First-principles data

We ran vdW-DF-C09 on a (112̄0) slab of rhombohedral intermetallic CaPdCuZn in #160 (8.5 Å film) and found that its electronic DOS in a window of about ±0.2 eV centered on the Fermi energy is 0.467 states/eV per atom. We ran r2SCAN on a neutral Li interstitial in Ta2O5 in Cmmm (28-atom cell) and found that its maximum atomic displacement in the host lattice is 0.103 Å. When a (100) slab of tetragonal lanthanum platinum gold silicide (LaPtAuSi₂) in #129 (10.8 Å film) is calculated with PBEsol, the electronic DOS in a window of about ±0.2 eV centered on the Fermi energy is 0.498 states/eV per atom. We ran PBEsol on the (010) surface of SrCuInSe3 in P21/m (4.0 Å film) and found that its E_vac − E_CBM is 3.65 eV. We ran PBEsol+U on Cu substituting for Pd in PbPdF4 in I4/mcm (1 in 4) and found that its total spin moment ms of the cell is 1 μB and its maximum site-projected spin moment is 0.809 μB. We ran r2SCAN on trigonal Cd₃Hg₃S₄Te₂ in #156 and found that its cell length a is 4.326 Å and its unit cell dimension c is 21.26 Å. We ran HISS on orthorhombic tin oxide (SnO₂) in #62 and found that its computed energy gap is 4.29 eV. Experiment gives SnO2 (P42/mnm) a band gap of 3.6 eV (bulk). We ran HSE06 on trigonal hafnium niobium indium carbide (HfNbInC) in #164 and found that its electronic DOS in a window of about ±0.4 eV centered on the Fermi energy is 0.253 states/eV per atom. When a neutral missing aluminum atom (site 2 of 2) in rhombohedral zinc aluminum telluride (Zn₃Al₂Te₆) in #146 (33-atom cell, from the pure elements) is calculated with PBEsol, the defect formation energy is 3.00 eV. When a (112̄0) slab of hexagonal vanadium palladium sulfide (VPdS₂) in #187 (9.2 Å film) is calculated with r2SCAN, the electronic DOS in a window of about ±0.2 eV centered on the Fermi energy is 0.569 states/eV per atom. When YCuP in P63/mmc is calculated with PBEsol, the electronic DOS in a window of about ±0.4 eV centered on the Fermi energy is 0.489 states/eV per atom. When a neutral missing aluminum atom (next to 1 As and 3 P) in trigonal AlAs₂Ga₂P in #156 (48-atom cell, from the pure elements) is calculated with HSE06 (remark: doubtful: it includes the strain energy of another functional's geometry), the defect formation energy is 5.26 eV. When a 2D sheet of rhombohedral CaMgP₂Se₆ in #146 (4 layers) is calculated with HSE06+D3, the IP is 6.87 eV. When a 2D sheet of trigonal AsClTe in #156 (3 layers) is calculated with HISS, the computed energy gap is 0.00 eV. When substitutional vanadium on the tantalum site in cubic tantalum aluminum sulfide (Ta₄AlS₈) in #216 (25% V) is calculated with HSE06, the electronic DOS in a window of about ±0.4 eV centered on the Fermi energy is 0.330 states/eV per atom. We ran M05-2X on substitutional arsenic on the oxygen site in rhombohedral F₃O₃Rb₃W in #146 (1 in 9) and found that its computed ε(lowest unoccupied) − ε(highest occupied) is 3.889 eV, its total spin moment ms of the cell is 1 μB and its maximum site-projected spin moment is 0.420 μB. We ran MGGAC on tetragonal SiU₃ and found that its computed energy gap is 0.00 eV. Experiment gives it a band gap of 0 eV (metallic, no gap). We ran HSE06 on the (110) surface of MgHfPtPd in F-43m (6.8 Å film) and found that its electronic DOS in a window of about ±0.2 eV centered on the Fermi energy is 0.496 states/eV per atom. We ran r2SCAN on a neutral La vacancy (next to 5 Cl and 1 In) in La4InCl5 in C2/m (30-atom cell, from the pure elements) and found that its defect formation energy is 1.00 eV. We ran r2SCAN on a (101̄1) slab of trigonal As₂O₆Ra in #162 (7.0 Å film) and found that its IP is 6.16 eV. We ran HSE06+D3(BJ) on a 2D sheet of monoclinic AsP in #12 (1 layer) and found that its computed minimum vertical band gap is 2.580 eV. When bulk P0.5As0.5 (alloy, Cmce) is measured, the band gap is 0.26 eV (absorption edge from polarised infrared reflection). We ran PBEsol on a (112̄0) slab of rhombohedral AlAs₄BGa₂ in #160 (5.8 Å film) and found that its computed energy gap is 0.17 eV. When tetragonal silver tin selenide (AgSn₄Se₅) in #87 is calculated with HSE06, the electronic DOS in a window of about ±0.2 eV centered on the Fermi energy is 0.267 states/eV per atom. We ran vdW-DF2 on monoclinic zirconium titanium vanadium selenide (ZrTiVSe₆) in #8 and found that its volume is 26.2 Å³ per atom.